Calculated properties

Co3Pd (P-6m2)
functional: EAM (force field)
elastic constant C44: 52.92 GPa
Poisson's ratio (Hill average): 0.355
longitudinal speed of sound in a polycrystal: 5.133 km/s
transverse speed of sound in a polycrystal: 2.431 km/s
elastic Debye temperature: 353.6 K

La3NaAu2O6 (C2/m)
functional: revPBE
remark: doubtful
hole mass (harmonic mean over directions): 1.971 m_e

W3MoS8 (P-6m2), under an applied pressure of 2 GPa
functional: GFN1-xTB (tight binding)
volume: 16.6 Å³/atom

WMoO6 (P2_1/m), under biaxial strain of +2% in the (001) plane
functional: rVV10
lattice constant a: 3.952 Å
lattice constant b: 3.820 Å
lattice constant c: 13.80 Å
density: 5.991 g/cm³
mean distance to the nearest neighbour: 1.795 Å
shortest distance from Mo to its first shell of neighbours: 1.693 Å

TaMoSeTe3, 2D sheet
functional: PET-OMat-S (machine-learned potential)
formation energy: -0.42 eV/atom

CdZnO2 (R-3m)
functional: AM05
volume: 11.4 Å³/atom

wurtzite MgTe, under biaxial strain of +1% in the (0001) plane
functional: LDA
volume: 32.7 Å³/atom
experimental value: unstrained MgTe (P63mc): volume = 32.42 Å³/atom (diffraction)

Ta3Nb3C2P4 (P-3m1)
functional: PBEsol
volume: 14.2 Å³/atom